DFT results

With hybrid DFT (HSE06), we obtain for Ra₂NdBiO₆ in #12 (remark: 4f levels left out) a calculated electronic band gap of 3.68 eV. With DFT (r2SCAN), we obtain for Sc₆Mg₂H₁₁ in #156 a calculated electronic band gap of 0.00 eV. With r2SCAN+rVV10, we obtain for Tl₂ZnBr₄ in #11 a crystal density of 5.95 g/cm^3, an E_compound − E_competing phases of -20 meV/atom and a cohesive energy Ec of 2.76 eV per atom. Calculations on Zn₃Si₂S₇ in #1 with derived from the RPA on formation and cohesion (on PBEsol's orbitals) yield a formation energy per sulfur atom in the random phase approximation of -1.45 eV. Calculations on K₂Zn₃SiAs₄ in #21 with r2SCAN+rVV10 yield a crystal density of 4.39 g/cm^3, an E_compound − E_competing phases of 24 meV/atom and a cohesive energy Ec of 2.83 eV per atom. With r2SCAN+rVV10, we obtain for rhenium pentafluoride in #87 a crystal density of 6.02 g/cm^3 and a cohesive energy Ec of 4.37 eV per atom. Calculations on UZr₂TaN₄ in #160 with DFT (r2SCAN) (remark: the magnetic order is undecided) yield a magnetization M of 0.00 μB/atom. As measured, EuRhIn (Pnma) has a net moment of 2.23 μB/atom (give or take 0.1, in a field of 5.5 T, at 4 K, from the magnetisation). Calculations on EuRhIn in Pnma with DFT (r2SCAN) yield a maximum local moment m_max of 6.76 μ_B, a magnetisation μ0M of 1.20 T, a modulus of the electron spin polarization P(EF) of 43 % and a FM stabilisation energy against the most favourable competing order of 8 meV per magnetic atom. With DFT (r2SCAN), we obtain for the (111) surface of La3Mg in Pm-3m a surface energy γ of 0.77 J m⁻². Calculations on MgMnNiGa in #216 with DFT (r2SCAN) yield a crystal density of 6.16 g/cm^3, a cohesive energy Ec of 3.30 eV per atom and a total DOS at the Fermi energy of 0.231 per eV per atom. Calculations on Mg₂PCl in #166 with hybrid DFT (HSE06) yield a calculated electronic band gap of 1.97 eV. With PBEsol+DMFT at 600 K with a fixed double counting, paramagnetic, we obtain for Fe3PdB in Pm-3m (double counting: fixed, kelvin: 600) a paramagnetic DMFT band gap of 0.0 eV, a DMFT quasiparticle mass enhancement m*/mb of 4.1, a γ_DMFT per f.u. of 124.2 mJ/(mol K²), a largest long-lived local moment along one axis in paramagnetic DMFT of 1.9 μ_B and a largest equal-time local moment along one axis in DMFT of 2.41 μ_B.